Calculated properties

1. Cd₁₀SSe₉ [Cm]: GGA-PBEsol atomic volume 27.8 A^3/atom
2. alpha-cristobalite O₂Si [P4₁2₁2]: DFT-LDA atomic volume 14.1 A^3/atom; vs lab value: volume = 14.35 Å³/atom (diffraction)
3. AsPS₆Sb₂ [Cm]: PBE+D3(BJ) atomic volume 24.3 A^3/atom
4. Cd₂SSe [P3m1]: r²SCAN atomic volume 27.2 A^3/atom
5. AsIn₅N₂P₂ [I-4m2]: GGA-PBEsol atomic volume 21.5 A^3/atom
6. GeHf₂O₈Zr [P2]: r²SCAN atomic volume 13.1 A^3/atom
7. MgO₂Zn [Pmn2₁]: GGA-PBEsol atomic volume 11.8 A^3/atom
8. Nb6AsP5 [Imm2]: MACE-MPA-0 (machine-learned potential) atomic volume 15.9 A^3/atom
9. NbO₆Pb₂Zr [P4mm]: GGA-PBEsol atomic volume 13.9 A^3/atom
10. Ag5PS4I2 [Amm2], -1% biaxial strain in the (001) plane: GGA-PBEsol atomic volume 22.9 A^3/atom
11. Ta2O5 [Pmm2], +2% biaxial strain in the (100) plane: PET-OMAD-S+D3(BJ) (machine-learned potential) atomic volume 12.7 A^3/atom; vs lab value: unstrained Ta2O5 (Pmmm): volume = 12.73 Å³/atom (diffraction)
12. SnGeSe2 [R-3m], -1% biaxial strain in the (0001) plane: GGA-PBE atomic volume 25.1 A^3/atom